{"formula": "Mo2BC (molybdenum borocarbide)", "sg": "No. 63", "xc": "PBE+D3", "B0 [GPa]": 336}
{"formula": "γ'-molybdenum monocarbide", "xc": "DFT-LDA", "B0 [GPa]": 373}
{"formula": "NdB6 (neodymium hexaboride)", "sg": "No. 221", "xc": "r2SCAN+D3", "B0 [GPa]": 185, "measured": "bulk modulus 205 GPa (single crystal, 200 K, ultrasonic)"}
{"formula": "O'3-sodium nickel oxide", "sg": "No. 12", "xc": "RPBE", "B0 [GPa]": 91, "measured": "bulk modulus 119.6 GPa (monoclinic Jahn-Teller distorted layered, 290 K, high-pressure neutron powder diffraction)"}
{"formula": "GdFeO3", "sg": "Pnma", "xc": "r2SCAN+D3, under hydrostatic pressure", "B0 [GPa]": 194, "measured": "bulk modulus 182 GPa (GdFeO3-type perovskite, isothermal, from high-pressure compression)"}
{"formula": "Bi2Ga4O9", "sg": "Pbam", "xc": "HSEsol", "B0 [GPa]": 107, "measured": "bulk modulus 102 GPa (synchrotron powder XRD in diamond anvil cell)"}
{"formula": "rhombohedral bismuth telluride", "sg": "No. 166", "xc": "HSEsol, Reuss's bound, as under hydrostatic pressure", "B0 [GPa]": 26, "measured": "bulk modulus 28.1 GPa (powder, equation-of-state fit below 3.2 GPa)"}
{"formula": "skutterudite CeFe4P12", "xc": "OFR2", "B0 [GPa]": 166, "measured": "bulk modulus 162 GPa (filled skutterudite, high-pressure X-ray diffraction)"}
{"formula": "AlB2-type MgB2", "sg": "P6/mmm", "xc": "rev-vdW-DF2", "B0 [GPa]": 149, "measured": "bulk modulus 147.2 GPa"}
{"formula": "BaMnF4 (barium manganese fluoride)", "sg": "No. 36", "xc": "SCAN, Reuss's bound, as under hydrostatic pressure", "B0 [GPa]": 54}
{"formula": "orthorhombic potassium sulfate", "xc": "DFT-LDA", "B0 [GPa]": 42}
{"formula": "ZrB12", "sg": "Fm-3m", "xc": "r2SCAN0", "B0 [GPa]": 249, "measured": "bulk modulus 234 GPa (from elastic constants measured at low temperature)"}
{"formula": "NbFeSb (niobium iron antimonide)", "sg": "No. 216", "xc": "PBE+D3", "B0 [GPa]": 181}
{"formula": "xenotime holmium phosphate", "xc": "r2SCAN, Reuss's bound, as under hydrostatic pressure", "B0 [GPa]": 152, "measured": "bulk modulus 152 GPa (zircon, single crystal, 300 K, high-pressure single-crystal XRD)"}
{"formula": "hcp rhenium", "xc": "rVV10", "B0 [GPa]": 351, "measured": "bulk modulus 368 GPa"}
{"formula": "antifluorite magnesium plumbide", "xc": "r²SCAN", "B0 [GPa]": 43, "measured": "bulk modulus 38.6 GPa"}